Calculations on Ca3In4La (R-3m) with r2SCAN yield a 300 K resistivity of 8-nm-wide square nanowires from r2SCAN, corrected for spin-orbit interaction where applicable of 58.8 μΩ cm, a τ_Drude (300 K, r2SCAN, SOC-corrected where applicable) of 6.7 fs, a ρph(77 K) from Ziman's formula (r2SCAN, with any SOC correction) of 8.36 μΩ cm, a r2SCAN plasma energy including any spin-orbit correction of 4.40 eV, a r2SCAN phonon-limited temperature coefficient of resistivity α at 300 K with any correction for spin-orbit coupling of 0.341 % per K and a ratio of worst-direction to best-direction resistivity in r2SCAN, after any SOC correction of 1.15.
With r2SCAN, we obtain for TiMo7 (Im-3m) a magnetic moment per atom of 0.00 Bohr magnetons per atom.
Calculations on Lu2O2S (P-3m1) with G0W0 with spin-orbit coupling yield a calculated band gap of 4.68 eV. Experimentally, it has a band gap of 4.48 eV (powder, diffuse reflectance).
With HSE06, we obtain for Ca2AlPN4 (P21/m) a calculated band gap of 2.97 eV.
With r2SCAN+rVV10, we obtain for CsK2SnTe3 (P21/c) a cell volume per atom of 41.8 Å³/atom.
Calculations on Cd5Al2Te8 (I-4m2) with r2SCAN+rVV10 yield a cell volume per atom of 33.3 Å³/atom.
With r2SCAN+rVV10, we obtain for TlYS2 (R-3m) a κL along the highest-κ direction at 300 K (r2SCAN, BTE) of 2.90 W/(m·K).
With r2SCAN+U, we obtain for olivine FeO4P (Pnma) a B0 of 61 GPa. As measured, FeO4P (P3121) has a bulk modulus of 24.2 GPa (high-pressure neutron powder diffraction).
With HSE06, we obtain for monoclinic FOSc a κL along a at 300 K (HSE06, BTE) of 5.82 W/(m·K), a lattice thermal conductivity along the b axis at 300 K from the Boltzmann transport equation with HSE06 of 7.30 W/(m·K), a c-axis lattice thermal conductivity at 300 K from the Boltzmann transport equation with HSE06 of 8.63 W/(m·K), a κ-weighted median phonon MFP (HSE06, BTE, 300 K) of 8.8 nm, an orientation-averaged phonon thermal conductivity at 300 K excluding phonon-isotope scattering (BTE with the HSE06 hybrid functional) of 7.31 W/(m·K) and a 4-phonon scattering normalised by total scattering for heat-transporting modes at 300 K (phonon Boltzmann equation, HSE06 hybrid DFT) of 7.6 %.
Calculations on FeP4Si4 (P1) with r2SCAN yield a ΔEf of -0.27 eV/atom.
Calculations on DyGaO3 (Pnma) with r2SCAN yield a ΔEf of -3.01 eV/atom.
With r2SCAN+rVV10, we obtain for AlCuMg2Se4 (Pmn21) an orientation-averaged dn/dp of 1.97 10⁻³ per GPa, a maximum stress-optic coefficient of 15.65 per TPa, a maximum acousto-optic figure of merit M2 for longitudinal waves of 1.61 10⁻¹⁵ s³/kg and a Brillouin figure (n⁷p²/ρv)_max of 82.3 10⁻⁹ m² s/kg.